According to r²SCAN, ZnTa2O6 (space group Imm2) has a mass per unit volume of 8.01 g/cc, a signed distance to the hull of all other phases (positive above) of 47 meV per atom and an atomisation energy per atom of 6.57 eV per atom.
According to HSE06, FeTiO3 (space group P-1) has a B (HSE06) of 186 GPa, a HSE06 shear modulus G of 67 GPa and a HSE06 Young's modulus of 179 GPa. Experiment gives FeTiO3 (ilmenite, R-3) a bulk modulus of 177 GPa (K' fixed at 4, high-pressure X-ray diffraction).
At the HSE06 level, rhombohedral AsSi (space group R3m, rhombohedral) shows a theoretical VBM–CBM gap of 1.26 eV. As measured, AsSi (C2/m) has a band gap of 1.45 eV (powder, diffuse reflectance).
At the r2SCAN+DMFT at 600 K with a fixed double counting level, tetragonal Fe<sub>3</sub>Pt<sub>2</sub> (space group I4/mmm, tetragonal) shows a smaller of the magnetic-ion shares of the valence and conduction band edge states in DMFT, taken as 0 when no gap exists or a wide band sets it of 0.00 % and an average long-lived magnetic moment of the Fe atoms from DMFT of 2.28 Bohr magnetons.
According to r2SCAN+rVV10, monoclinic Br<sub>2</sub>S<sub>2</sub>Zr (space group C2/m, monoclinic) has a formation energy from the elements of -1.38 eV per atom.
At the HSE06 level, monoclinic Cl<sub>4</sub>Zr (space group P2/c, monoclinic) shows a theoretical E<sub>g</sub>^dir of 4.79 eV.
At the r²SCAN level, monoclinic BK<sub>2</sub>LiO<sub>3</sub> (space group C2, monoclinic) shows a total magnetic moment per atom of 0.00 Bohr magnetons per atom.
According to r2SCAN+U+rVV10, monoclinic AgCuF<sub>3</sub> (space group P2<sub>1</sub>/c, monoclinic) has a largest site-resolved magnetic moment of 0.79 Bohr magnetons, a saturation magnetisation μ_0M_s of 0.00 T and a ferromagnetic stabilization energy relative to the lowest competing magnetic order of -16 meV per magnetic atom.
According to AFQMC on cohesion (against r2SCAN), cubic antiperovskite Ca<sub>3</sub>NP has an AFQMC correction to the cohesive energy of -0.23 eV per atom.
According to r²SCAN, tetragonal MnNi<sub>4</sub> (space group I4/m, tetragonal) has a shear modulus G of 90 GPa and a Young's modulus E of 234 GPa. In experiments on MnNi4 (alloy, Fm-3m), the Young's modulus is 191 GPa (nanoindentation).
According to r²SCAN, cubic AlS<sub>4</sub>Se<sub>4</sub>Ti<sub>4</sub> (space group F-43m, cubic) has a theoretical VBM–CBM gap of 0.11 eV.
According to r²SCAN, the (01-15) face of rhombohedral FeMg<sub>2</sub>O<sub>6</sub>Pt (space group R3, rhombohedral) (remark: may be polar) has a surface formation energy of 1.20 J m⁻².
According to HSE06, monoclinic FHOSr (space group P2<sub>1</sub>/m, monoclinic) has a theoretical E<sub>g</sub>^dir of 6.13 eV.
At the r²SCAN level, Pt7InSi2 (space group I4/mmm) shows a mass per unit volume of 16.21 g/cc, a signed distance to the hull of all other phases (positive above) of -10 meV per atom, an atomisation energy per atom of 5.81 eV per atom and a DOS at the Fermi level of 0.28 per eV per atom.
According to r²SCAN, In2Te2Se (space group Cc) has a high-frequency dielectric constant ε<sub>∞</sub> (r2SCAN) of 8.08.
At the derived from diffusion Monte Carlo on cohesion (with LDA's fixed nodes) and from the RPA on formation and cohesion (on r2SCAN's orbitals) level, orthorhombic ClF<sub>5</sub> (space group Cmc2<sub>1</sub>, orthorhombic) shows a RPA underestimation of the cohesive energy of 0.14 eV per atom.
At the HSE06 level, triclinic Ag<sub>2</sub>F<sub>5</sub> (space group P-1, triclinic) shows a formation energy from the elements of -1.07 eV per atom.
At the r²SCAN level, TiPd2 (space group I4/mmm) shows a mass per unit volume of 9.48 g/cc, a signed distance to the hull of all other phases (positive above) of -6 meV per atom, an atomisation energy per atom of 4.94 eV per atom and a DOS at the Fermi level of 0.65 per eV per atom.
At the r²SCAN level, K2AlH4F (space group P4/mmm) shows a formation energy from the elements of -0.92 eV per atom.
According to r²SCAN, the (3 3 1) face of cubic AsB (space group F-43m, cubic) (remark: may be polar) has a surface formation energy of 1.90 J m⁻².
At the r²SCAN level, orthorhombic PS<sub>4</sub>Sc<sub>5</sub> (space group Immm, orthorhombic) shows a total magnetic moment per atom of 0.00 Bohr magnetons per atom.
At the anisotropic Eliashberg theory in r2SCAN level, tetragonal Ta<sub>2</sub>Te (space group P4/nmm, tetragonal) shows a r2SCAN superconducting critical temperature from the anisotropic Eliashberg equations of 11.4 K.
According to r²SCAN, the (2 0 -1) face of monoclinic AgAu<sub>2</sub>Ba<sub>2</sub> (space group C2/m, monoclinic) has a WF of 2.16 eV.
According to HSE06, K2NiF4-type CoF<sub>4</sub>K<sub>2</sub> has a total magnetic moment per atom of 0.00 Bohr magnetons per atom.
According to HSE06, rhombohedral Pb<sub>4</sub>Se<sub>5</sub>Sn (space group R-3m, rhombohedral) (remark: without spin-orbit coupling) has a theoretical VBM–CBM gap of 0.47 eV.
According to r²SCAN, the (21-31) surface of NbFeB (space group P-62m) has a surface formation energy of 3.32 J m⁻².
At the r2SCAN+rVV10 level, B1 AlSb shows a total magnetic moment per atom of 0.00 Bohr magnetons per atom.
According to r²SCAN, Sn5S6 (space group C2/m) has a formation energy from the elements of -0.42 eV per atom.
At the PBEsol+DMFT at 600 K with a fixed double counting level, tetragonal HfSiV (space group P4/nmm, tetragonal) shows a smaller of the magnetic-ion shares of the valence and conduction band edge states in DMFT, taken as 0 when no gap exists or a wide band sets it of 0.00 %.
According to r2SCAN+U, AgCoF5 (space group C2/c) has a volume per atom of 13.7 Å³/atom. In experiments on it, the volume is 13.41 Å³/atom (293 K, diffraction).
According to r²SCAN, rhombohedral ordered MgSe<sub>0.5</sub>S<sub>0.5</sub> (space group R3m, rhombohedral) has a formation energy from the elements of -1.55 eV per atom.
At the r²SCAN level, hexagonal La<sub>2</sub>PtSi<sub>3</sub> (space group P6/mmm, hexagonal) shows a volume per atom of 22.0 Å³/atom.